compound  space group  system  functional  remark  result  experiment
Ru3RhAl4  #123  Zn_Al defect (next to 4 Rh and 4 Ru), 1 in 16  AM05  -  DOS within ~0.4 eV of EF 0.621 states/eV per atom  -
Ge2AlTaO6  -  Cu_Ge defect in a sheet, 1 in 6  TASK  doubtful  work function Φ 6.28 eV  -
AgTeSe4 (110) surface  #13  7.9 Å film  HSE06  -  work function Φ 5.24 eV  -
Mg2MnI6  -  freestanding sheet  HSE06  -  ionization energy 6.89 eV  -
Ca6PdBi2 (10-10) surface  #189  21.7 Å film  HSE06  doubtful: it includes the strain energy of another functional's geometry  γ_surf 0.50 J/m^2  -
BaMn2Ge2  #139  -  AM05  -  DOS within ~0.4 eV of EF 0.671 states/eV per atom; DOS spin polarization near EF -39.33 %; highest spin magnetic moment among all atomic sites 2.245 μB  ordered moment 3.66 μB (for Mn, 2 K, neutron powder diffraction)
TaRhP (001) surface  #62  14.3 Å film  r2SCAN  -  mean nearest-neighbor separation 2.417 Å; separation of the film's two opposite outermost atomic planes 12.89 Å; minimum distance between any two atoms 2.275 Å  -
Zr3S2Se4  C2/m  sheet, 1 layer  SevenNet-0+D3(BJ) (machine-learned potential)  -  cleavage energy 0.43 J/m^2  -